When ZnCo₂Nb [Fm3̄m] ((001) plane strained biaxially by +2.4%) is calculated with LDA (remark: doubtful), the volume is 12.2 Å³ per atom.
We ran r2SCAN on HgCs₂GeSe₄ [I4̄2m] and found that its volume is 33.2 Å³ per atom.
When VTiGe [I4/mmm] (under uniaxial strain of -0.5% in the [100] direction) is calculated with PBEsol, the volume is 14.6 Å³ per atom.
When PdCuAl2 [P4/mmm] is calculated with rev-vdW-DF2, the volume is 13.9 Å³ per atom.
When SnHgAg₂S₂Se₂ [Fmm2] ((001) plane strained biaxially by -2.4%) is calculated with rVV10, the volume is 27.2 Å³ per atom.
When Co₃Pt₂ [R3̄m] is calculated with MACE-MPA-0 (machine-learned potential), the volume is 13.3 Å³ per atom.
When MgGeN2 [Cm] is calculated with SevenNet-l3i5+D3(BJ) (machine-learned potential), the volume is 11.8 Å³ per atom.
We ran LDA on WV₄ [R3̄m] and found that its volume is 13.2 Å³ per atom.
When ordered LaIn₀.₅Ga₀.₅ [Fm3̄m] is calculated with PBEsol, the volume is 27.7 Å³ per atom.
We ran MACE-MPA-0 (machine-learned potential) on FeB-type TiSi ((001) plane strained biaxially by +0.5%) and found that its volume is 14.8 Å³ per atom.
When Pd₂ZrYSb₂ [P3̄m1] is calculated with LDA, the volume is 20.1 Å³ per atom.
When CaCd3O4 [Pmmm] is calculated with PBEsol, the volume is 13.0 Å³ per atom.
When ordered Sn₀.₁₂₅Ge₀.₂₅Si₀.₆₂₅ [Pmm2] ((100) plane strained biaxially by -1.2%) is calculated with PBEsol, the volume is 21.9 Å³ per atom.
We ran PBEsol on Cs2NaInBr3Cl3 [Fmm2] and found that its volume is 31.5 Å³ per atom.
When AuNbTi [P4/nmm] (at 16 GPa) is calculated with LDA, the volume is 15.2 Å³ per atom.
When Sc₃As₂S [P3̄m1] ((0001) plane strained biaxially by +2.4%) is calculated with LDA, the volume is 18.9 Å³ per atom.
When Pt [I4/mmm] is calculated with HISS, the volume is 15.1 Å³ per atom. In the lab, Pt (Fm-3m) shows a volume of 15.09 Å³/atom (diffraction).
We ran r2SCAN on NbAl [Cmcm] and found that its volume is 16.9 Å³ per atom.
We ran r2SCAN on Hg₄PbTe₃Se₂ [C2/m] and found that its volume is 27.5 Å³ per atom.
We ran PET-OMat-S+D3(BJ) (machine-learned potential) on Zn₃Hg₃Se₄Te₂ [Cm] (at 1.5 GPa) and found that its volume is 27.0 Å³ per atom.
When GaKRbF₅ [Pmmm] is calculated with PBEsol+D3, the volume is 17.8 Å³ per atom.
When antiperovskite SnCa₃O is calculated with MACE-MPA-0 (machine-learned potential), the volume is 23.1 Å³ per atom. As measured, SnCa3O (Pm-3m) has a volume of 22.59 Å³/atom (diffraction).
When MoVNbO₈ [Cm] is calculated with HSE06, the volume is 13.5 Å³ per atom.
We ran r2SCAN on BiZnBaF [P4/nmm] and found that its volume is 25.1 Å³ per atom.